Calculated properties

PBEsol run on triclinic Ca2Br7Cl in P1, no. 1 finished: formation energy = -1.4 eV per atom
optB88-vdW run on In3NAs2 in Imm2 finished: volume = 25 Å³ per atom
PET-OMat-S (machine-learned potential) run on tetragonal Al4GaP2As3 in I-4m2, no. 119 finished: lowest optical phonon at the zone centre (negative if imaginary) = 73.21 cm⁻¹
r²SCAN run on rhombohedral Pb4GeS4Se in R3m, no. 160 finished: volume = 26 Å³ per atom
HSE06+D3 run on trigonal HfAg2Cl6 in P-31m, no. 162 finished: volume = 26 Å³ per atom
LDA run on B1 ZrN, +3% equibiaxial strain in (111) finished: theoretical band gap = 0.0 eV; vs experiment: unstrained ZrN (Fm-3m): band gap = 0 eV (a metal, no gap)
HSE06 run on orthorhombic PtRuO4 in Cmmm, no. 65 (remark: doubtful: the cells may be in different spin or electronic states, so their differences needn't come from the stated change) finished: density of states within about 0.4 eV of the Fermi level = 0.234 states/eV per atom
HSE06 run on NbRhPb in F-43m finished: lowest optical phonon at the zone centre (negative if imaginary) = 164.8 cm⁻¹
PBEsol run on tetragonal ZnSc2Mg in P4mm, no. 99 finished: lowest optical phonon at the zone centre (negative if imaginary) = 126.7 cm⁻¹, resistivity from phonons at 300 K (in the basal plane) = 35.05 μΩ cm, resistivity from phonons at 300 K (along c) = 74.09 μΩ cm, electron-phonon coupling constant λ = 0.511, electrons' mean free path at 300 K = 3.194 nm
PET-OMAD-S (machine-learned potential) run on LaRh3B in Pm-3m finished: volume = 15 Å³ per atom; vs experiment: volume = 15.27 Å³/atom (diffraction)
PBEsol run on monoclinic TiMgSiO5 in Cc, no. 9 finished: static dielectric constant = 52
GW (G0W0 from r2SCAN) run on tetragonal Al2CS in P-4m2, no. 115, P = 3 GPa finished: theoretical band gap = 1.4 eV
HSE06 run on MgHfAg4 in Cmmm, at 3 GPa finished: volume = 18 Å³ per atom
PET-OMAD-S (machine-learned potential) run on alpha-Zn2V2O7 in C2/c, +2% biaxial strain in the (001) plane finished: volume = 14 Å³ per atom; vs experiment: unstrained Zn2V2O7 (C2/m): volume = 12.71 Å³/atom (diffraction)
HSE06+D3(BJ) run on NbMoS3Se in P3m1 finished: elastic constant C33 = 89.40 GPa, elastic constant C44 = 18.73 GPa, Poisson's ratio (Hill average) = 0.237
PBEsol run on trigonal MoSiC2 in P3m1, no. 156 finished: bulk modulus = 230 GPa